When Ba2LuBiO6 (Fm-3m) is calculated with BEEF-vdW, the calculated VBM–CBM gap is 1.52 eV.
When ordered HfS1.5Se0.5 (R3m) (keeping the Mo2S3Se lattice) is calculated with HSE06+D3(BJ), the calculated VBM–CBM gap is 0.00 eV.
We ran HISS on C6H4BCl3N2Se (C2/m) (at a pressure of 1.5 GPa) and found that its calculated VBM–CBM gap is 2.30 eV.
We ran HSE06 hybrid DFT on MgZn5Se2Te4 (P3m1) (biaxial ε∥ = +2.4%, (0001) plane) and found that its calculated VBM–CBM gap is 1.71 eV.
We ran HSE06 hybrid DFT on PbCd2HgSe4 (C2) and found that its calculated VBM–CBM gap is 1.49 eV.
We ran HSE06 hybrid DFT on Hf3Te4 (R-3m) and found that its calculated VBM–CBM gap is 0.00 eV.
We ran HSE06 hybrid DFT on ordered Cd0.5Zn0.5GeO2 (Imm2) and found that its calculated VBM–CBM gap is 1.22 eV.
When Cu5Au5Sn2 (P2) (at a pressure of 5 GPa) is calculated with HSEsol, the calculated VBM–CBM gap is 0.00 eV.
When Ag5HF4 (R-3m) is calculated with DFT (PBEsol), the calculated VBM–CBM gap is 0.00 eV.
We ran AM05 on NbRh (Pmma) and found that its calculated VBM–CBM gap is 0.00 eV. As measured, NbRh (phase not stated) has a band gap of 0 eV (a metal, no gap).
When UGeSe (I4/mmm) (uniaxially strained by +1% along [001]) is calculated with HISS, the calculated VBM–CBM gap is 0.00 eV.
We ran PBEsol+DMFT on TiTe2 (P63/mmc) and found that its calculated VBM–CBM gap is 0.00 eV. Measurements on TiTe2 (P-3m1) find a band gap of 0 eV (metallic, no gap).
We ran vdW-DF3-opt2 on stannite Cu2ZnGeSe4 (biaxial ε∥ = +2%, (100) plane) and found that its calculated VBM–CBM gap is 0.00 eV. When unstrained Cu2ZnGeSe4 (phase not stated) is measured, the band gap is 1.63 eV (direct).
When wurtzite ZnPo (biaxial ε∥ = +2%, (0001) plane) is calculated with HSE06 hybrid DFT, the calculated VBM–CBM gap is 0.32 eV.
We ran HSE06 hybrid DFT on HfGaIr2 (Fm-3m) and found that its calculated VBM–CBM gap is 0.00 eV.
We ran HSE12s on Pt3Ag2Cu2 (C2/m) and found that its calculated VBM–CBM gap is 0.00 eV.
We ran TASK on CsYHgSe3 (Cmcm) (+1.5% uniaxial strain along [010], other dimensions held) and found that its calculated VBM–CBM gap is 2.47 eV. Experiment gives unstrained CsYHgSe3 (orthorhombic, Cmcm) an optical gap of 2.54 eV (single crystal, (001) face).
When La2CoO4 (Cmce) is calculated with DFT-LDA, the calculated VBM–CBM gap is 0.00 eV.
When Cs2SnClBr5 (I4mm) is calculated with HSE06 hybrid DFT, the calculated VBM–CBM gap is 2.83 eV.
We ran HSE06 hybrid DFT on Hf3Ru4Al (R-3m) and found that its calculated VBM–CBM gap is 0.00 eV.
When BaMgAg2Al (I-4m2) is calculated with HSE06 hybrid DFT, the calculated VBM–CBM gap is 0.00 eV.
We ran r2SCAN meta-GGA on SrRuAl2 (Cmcm) and found that its calculated VBM–CBM gap is 0.00 eV.
When YPd (Cmcm) is calculated with sX-LDA, the calculated VBM–CBM gap is 0.00 eV.
When TiCoSi (P-62m) (+1.5% shear strain between [11-20] and [0001]) is calculated with MS-B86bl, the calculated VBM–CBM gap is 0.00 eV.